Task: estimate the r2SCAN meta-GGA result for Os$_{2}$TiAl [Fm$\bar{3}$m].
Answer: magnetic moment per atom 0.0 Bohr magnetons per atom

Q: What does r2SCAN+rVV10 give for SnSe [P$\bar{3}$m1]?
A: The cell volume per atom is 30 Å³/atom.
Measurements on SnSe (Fm-3m) find a volume of 27.27 Å³/atom (diffraction).

Q: What does GGA-PBE give for H3B7O9 [R3]?
A: The crystallographic density D$_{x}$ is 0.70 g/cm^3, the energy above the convex hull of competing phases is 21 meV per atom and the crystal binding energy relative to isolated atoms is 6.00 eV/atom.

Task: estimate the GGA-PBE result for Ti3Te [Pm-3n].
Answer: cell volume per atom 18 Å³/atom

Q: What does r2SCAN meta-GGA give for CsSnI$_{2}$Cl [Cm]?
A: The crystallographic density D$_{x}$ is 4.04 g/cm^3, the energy above the convex hull of competing phases is 24 meV per atom and the crystal binding energy relative to isolated atoms is 2.79 eV/atom.

Q: What does r2SCAN meta-GGA give for Ni$_{3}$GeP$_{2}$ [Cc]?
A: The crystallographic density D$_{x}$ is 6.80 g/cm^3, the energy above the convex hull of competing phases is 13 meV per atom, the crystal binding energy relative to isolated atoms is 4.51 eV/atom and the Fermi-level density of states is 0.33 per eV per atom.

Task: estimate the r2SCAN+rVV10 result for BaBiTeS$_{2}$ [C2].
Answer: energy above the convex hull of competing phases 57 meV per atom

Task: estimate the r2SCAN+U result for NiTeO$_{4}$ [P2$_{1}$/c].
Answer: cell volume per atom 11 Å³/atom

Q: What does r2SCAN+D4 give for Bi$_{2}$Ge$_{2}$Te$_{5}$ [C2/m]?
A: The cell volume per atom is 33 Å³/atom.

Task: estimate the HSE06 hybrid DFT result for BaZn2Sb2 [P-3m1].
Answer: computed energy band gap 0.2 eV

Task: estimate the r2SCAN meta-GGA result for RbPbBr$_{3}$ [Pnma].
Answer: cell volume per atom 36 Å³/atom

Q: What does r2SCAN+rVV10 give for Rb$_{2}$MnCl$_{4}$F$_{2}$ [I4/mmm]?
A: The highest magnetic moment on any atom is 2.52 μB, the magnetisation μ$_{0M}$ is 0.00 T and the energy by which FM order is favored over the best competing order is -3 meV per magnetic atom.